Calculated properties

When ordered Mg$_{0.25}$Cd$_{0.5}$Hg$_{0.25}$Te (No. 8) is calculated with PBE+D3(BJ) (remark: doubtful: it includes the strain energy of another functional's geometry), the formation energy is -0.40 eV/atom.
We ran GFN1-xTB (tight binding) on h-BN (P63/mmc) and found that its volume is 9.2 Å³/atom. Experimentally, it has a volume of 9.04 Å³/atom (diffraction).
When BiRu$_{2}$AsO$_{6}$ (No. 146) (+1% equibiaxial strain in (0001), other strain components zero) is calculated with MACE-MPA-0 (machine-learned potential) (remark: doubtful: it relaxed to a cell whose proportions differ from the given one's by over 8%), the energy relative to the unstrained cell is 1.847 meV/atom and the mean in-plane stress, positive in tension is 2.287 GPa.
When RuCoSi$_{4}$ (No. 123) (pressure: 16 GPa) is calculated with DFT (PBE), the density of states within about 0.2 eV of the Fermi level is 0.368 states/eV per atom.
When YScGaN$_{3}$ (No. 156) (-3.6% equibiaxial strain in (0001)) is calculated with GW (G₀W₀@PBE), the calculated band gap is 1.32 eV.
We ran r2SCAN meta-GGA on Mn$_{2}$Fe$_{3}$PdNi$_{4}$ (No. 99) and found that its net magnetic moment is 1.98 μB/atom.
We ran MACE-MPA-0 (machine-learned potential) on TaMo (Cmmm) (-0.8% biaxial strain in the (001) plane) and found that its volume is 16.7 Å³/atom.
We ran DFT (PBE) on Au2Cs2Br5Cl (No. 42) (+3% equibiaxial strain in (001)) and found that its energy relative to the unstrained cell is 3.469 meV/atom and its mean in-plane stress, positive in tension is 0.508 GPa.
When AuCuSn2 (P-3m1) is calculated with DFT (PBE), the volume is 21.7 Å³/atom.
When RbKMnF4 (I4mm) is calculated with DFT-LDA, the hole mass (harmonic mean over directions) is 1.248 m_e and the largest spin moment on one atom is 4.873 μB.
When WSSe (No. 160) is calculated with DFT (PBE) (remark: doubtful: it includes the strain energy of another functional's geometry), the formation energy is -0.70 eV/atom.
When thorium diantimonide (No. 129) is calculated with r2SCAN meta-GGA, the density of states within about 0.2 eV of the Fermi level is 0.372 states/eV per atom.
When ordered W$_{0.75}$Mo$_{0.25}$O$_{3}$ (No. 107) is calculated with DFT (PBEsol), the volume is 13.9 Å³/atom.
When PbZnTe$_{2}$ (No. 156) is calculated with HSE06@PBE, the calculated smallest direct gap is 1.492 eV.
We ran PBE+D3(BJ) on bismuthinite (bismuth trisulfide) (No. 62) (+2.4% equibiaxial strain in (001)) and found that its volume is 25.0 Å³/atom. As measured, unstrained Bi2S3 (Pnma) has a volume of 25.11 Å³/atom (diffraction).
We ran DFT-LDA on L12 TiAl3 (Pm-3m) (remark: doubtful) and found that its mean Fermi velocity is 5.086 10⁵ m/s.
We ran PET-OMAD-S (machine-learned potential) on RbAu$_{3}$Se$_{2}$ (No. 164) and found that its formation energy is -0.36 eV/atom.
We ran MACE-MPA-0 (machine-learned potential) on a 2D form of ordered Sc$_{2}$Te$_{1.5}$Se$_{1.5}$ and found that its formation energy is -1.42 eV/atom.
When germanium ditelluride (No. 136) is calculated with WC, the density of states within about 0.2 eV of the Fermi level is 0.823 states/eV per atom.
When Ta3NbSe10 (Pmm2) is calculated with r2SCAN meta-GGA, the volume is 26.2 Å³/atom.
When indium(II) sulfide (No. 140) (+1.5% strain applied along the [001] axis) is calculated with HSE06@PBE, the calculated smallest direct gap is 0.834 eV. As measured, unstrained InS (orthorhombic, Pnnm) has a smallest direct gap of 2.58 eV (single crystal, 10 K, optical absorption).
We ran HSE06@PBE on β-Ga2Se3 (Cc) (-1.5% biaxial strain in the (001) plane) and found that its calculated band gap is 2.00 eV. In experiments on unstrained Ga2Se3 (β, Cc), the band gap is 1.96 eV (300 K, indirect, electroabsorption).
When ordered Mg$_{0.375}$Zn$_{0.625}$O (No. 6) is calculated with LAK (remark: doubtful), the hole mass (harmonic mean over directions) is 1.017 m_e.
When TiTaNbN$_{3}$ (No. 25) (+1% strain applied along the [001] axis) is calculated with PET-MAD-S 1.6 (machine-learned potential), the volume is 10.5 Å³/atom.
We ran PBEsol+U on distrontium copper trioxide (No. 71) and found that its density of states within about 0.2 eV of the Fermi level is 0.120 states/eV per atom.
We ran DFT (PBE) on La$_{2}$Fe$_{2}$In (No. 127) and found that its lattice constant a is 7.378 Å and its lattice constant c is 4.306 Å.
We ran PET-MAD-S 1.6 (machine-learned potential) on Li$_{2}$CuP (No. 225) and found that its formation energy is -0.31 eV/atom.
When a 2D form of ordered Sb$_{2}$Se$_{1.5}$Te$_{1.25}$S$_{0.25}$ (under an in-plane biaxial strain of +2%) is calculated with DFT (PBE) (remark: doubtful), the ionization energy is 4.61 eV.
We ran SevenNet-l3i5 (machine-learned potential) on Na2LaYO4 (C2/m) (-1% uniaxial strain along [100]) and found that its volume is 15.3 Å³/atom.
When AlIn2GaO6 (R3) is calculated with PBE+D3, the mean electron effective mass is 0.23 m_e.
We ran DFT (PBE) on NiAgPt$_{2}$ (No. 123) (in the unit cell of NiAgCu$_{2}$) and found that its resistivity times mean free path, ρλ (mean over directions) is 6.321 10⁻¹⁶ Ω m², its resistivity times mean free path, ρλ (in the basal plane) is 5.977 10⁻¹⁶ Ω m² and its resistivity times mean free path, ρλ (along c) is 7.141 10⁻¹⁶ Ω m².
When MnFe$_{3}$ (No. 123) (-1% equibiaxial strain in (110)) is calculated with RPBE, the net magnetic moment is 1.92 μB/atom.